Simulation summary

Compound  Symmetry  System  Theory  Remark  Result  expt.
Zr6PtSb2  P-62m  -  linear response in PBEsol  -  electron-phonon coupling λ 0.38  -
As1 Cl5 Cs2  I4mm, no. 107  -  r2SCAN+rVV10, for one domain at 0 K  -  size of the longitudinal piezoelectric coefficient d along c 2.4 pC/N  -
Th3Pt2AuAl3  P-62m  -  DFT (r2SCAN)  -  volume 21.8 Å³/atom  -
Al1 C1 O1 Sc1  R-3m, no. 166  temperature: 300  DFT (r2SCAN)  -  lattice thermal conductivity in its best direction at 300 K by the Boltzmann equation in r2SCAN 17.37 W/(m K); mean lattice thermal conductivity with one isotope of each element at 300 K by the Boltzmann equation in r2SCAN 17.33 W/(m K); share of the heat-carrying phonons' scattering that is by four-phonon collisions at 300 K by the Boltzmann equation in r2SCAN 5 %; free path beyond which half of the heat is carried at 300 K by the Boltzmann equation in r2SCAN 75.0 nm  -
Na1 O6 Ti2 Tm1  Pmn2_1, no. 31  -  r2SCAN+rVV10  -  lowest optical vibration at Γ 99 cm⁻¹; highest vibration at Γ, with the longitudinal shift 822 cm⁻¹  -
F6 Hf1 Na2  P-3m1, no. 164  -  DFT (r2SCAN)  -  net magnetic moment 0.00 μB/atom  -
PbSn2GeS4  Pmc21  -  DFT (r2SCAN)  -  volume 25.2 Å³/atom  -
K2 Pd1 Pt2 Se4  Fmmm, no. 69  -  r2SCAN+rVV10  -  mean electron effective mass 0.66 m_e  -
Sc1 Sn1 Ta1  I4/mmm, no. 139  -  DFT (r2SCAN)  -  volume 21.5 Å³/atom  -
B2 Be2 Nb1  I4/mmm, no. 139  -  PBEsol, harmonic  -  lowest optical phonon at Γ (negative if imaginary) by PBEsol 357 cm⁻¹; highest phonon at Γ without the LO shift by PBEsol 827 cm⁻¹; lowest phonon among the waves that double the cell (negative if imaginary) by PBEsol 154 cm⁻¹; most imaginary phonon (negative, or 0 if there is none) by PBEsol 0 cm⁻¹; top of the phonon spectrum by PBEsol 827 cm⁻¹; mean phonon frequency by PBEsol 487 cm⁻¹  -
Sn3TeSe5  P31m  start: r²SCAN  G₀W₀@r2SCAN  -  least direct gap by G0W0 from r2SCAN 1.38 eV; excess of the least direct gap over the band gap by G0W0 from r2SCAN 0.27 eV  -
Na2SnSe3  Aea2  -  DFT (r2SCAN)  -  net magnetic moment 0.00 μB/atom  -
Ba6 O12 W1  R-3, no. 148  -  hybrid DFT (HSE06)  -  calculated band gap 4.06 eV  -
Ba1 Ga1 Sn1  P6_3mc, no. 186  -  DFT (r2SCAN)  -  formation energy -0.67 eV/atom  -
Ho5 Mg3 P4 S3  R3m, no. 160  -  a learned potential, on a structure that the potential relaxed and DFT didn't  -  volume by a learned potential, on a structure that it relaxed and DFT didn't 20.31 Å³ per atom; formation energy by a learned potential, on a structure that it relaxed and DFT didn't -1.660 eV per atom; energy above rivals by a learned potential, on a structure that it relaxed and DFT didn't 102 meV per atom  -
As1 Fe2 Mn1  Fm-3m, no. 225  -  DFT (r2SCAN)  -  formation energy 0.09 eV/atom  -
Bi2 Cl1 In1  R3m, no. 160  -  DFT (r2SCAN)  -  density 6.76 g/cm³; energy above competing phases 74 meV/atom; cohesive energy 2.49 eV/atom  -
Sc2OsPt  Fm-3m  -  DFT (r2SCAN)  -  volume 16.9 Å³/atom  -
Ba1 Cu2 Na1 Sb2  P-3m1, no. 164  -  DFT (r2SCAN)  -  density 5.56 g/cm³; energy above competing phases 48 meV/atom; cohesive energy 3.19 eV/atom; states at Fermi level 0.34 per eV per atom  -
Ag1 As1 I6 Na2  R-3, no. 148  -  hybrid DFT (HSE06)  -  calculated least direct gap 2.68 eV  -
HP3-SiS2  -  -  DFT (r2SCAN)  -  density-of-states mass of the electrons 0.54 mₑ; electron mass in the lightest direction 0.39 mₑ; electron mass in the heaviest direction 0.64 mₑ; electrons' distance to the next band at their edge 1.25 eV; density-of-states mass of the holes 3.28 mₑ; hole mass in the lightest direction 1.32 mₑ  -
Mo1 O3  Pmc2_1, no. 26  -  r2SCAN+rVV10  -  volume 13.6 Å³/atom  Mo1 O3 (Pnma): volume = 12.68 Å³/atom (diffraction)
Cd1 P2 Sr2  Pmmn, no. 59  -  DFT (r2SCAN)  -  density 4.30 g/cm³; energy above competing phases 52 meV/atom; cohesive energy 3.33 eV/atom  -
Cd3 Ge5 Pt4  P-43m, no. 215  -  DFT (PBEsol)  -  density 10.73 g/cm³; states at Fermi level 0.37 per eV per atom  -
Ba1 O12 Pb3 Ti4  I4mm, no. 107  temperature: 300, bands: hse06, carriers: holes, doping: 19  strained cells' stresses (r2SCAN)  -  longitudinal modulus, as AMSET was given it 135 GPa  -
Au2 Ca1 Si2  I4/mmm, no. 139  -  DFT (r2SCAN)  -  formation energy -0.51 eV/atom  -
Be3 N3 Ti1  P-6m2, no. 187  -  r2SCAN+rVV10  -  volume 7.6 Å³/atom  -
F5 Na1 Sn2  P-1, no. 2  -  the Bethe-Salpeter equation (on r2SCAN's bands)  -  binding energy of the lowest singlet exciton by the Bethe-Salpeter equation 0.734 eV; height of the first bright exciton above the lowest singlet 0.000 meV; total oscillator strength of the first bright exciton 4.61 per nm³; best-polarised oscillator strength of the first bright exciton 13.8 per nm³; height of the lowest singlet exciton above the lowest triplet 549.8 meV  -
RbBrCl  I4/mmm  -  strained cells' stresses (r2SCAN+rVV10)  -  longitudinal modulus, as AMSET was given it 19 GPa  -
Ba1 Bi1 Pt1  P6_3/mmc, no. 194  -  DFT (r2SCAN)  the magnetic order is undecided  net magnetic moment 0.08 μB/atom  -
La4Ac2O6Te3  I4/mmm  -  DFT (r2SCAN)  -  volume 23.2 Å³/atom  -
CaO  F-43m  -  DFT (r2SCAN)  -  calculated least direct gap 4.38 eV  CaO (NaCl type, Fm-3m): smallest direct gap = 6.88 eV (single crystal, 2 K, direct gap at X point)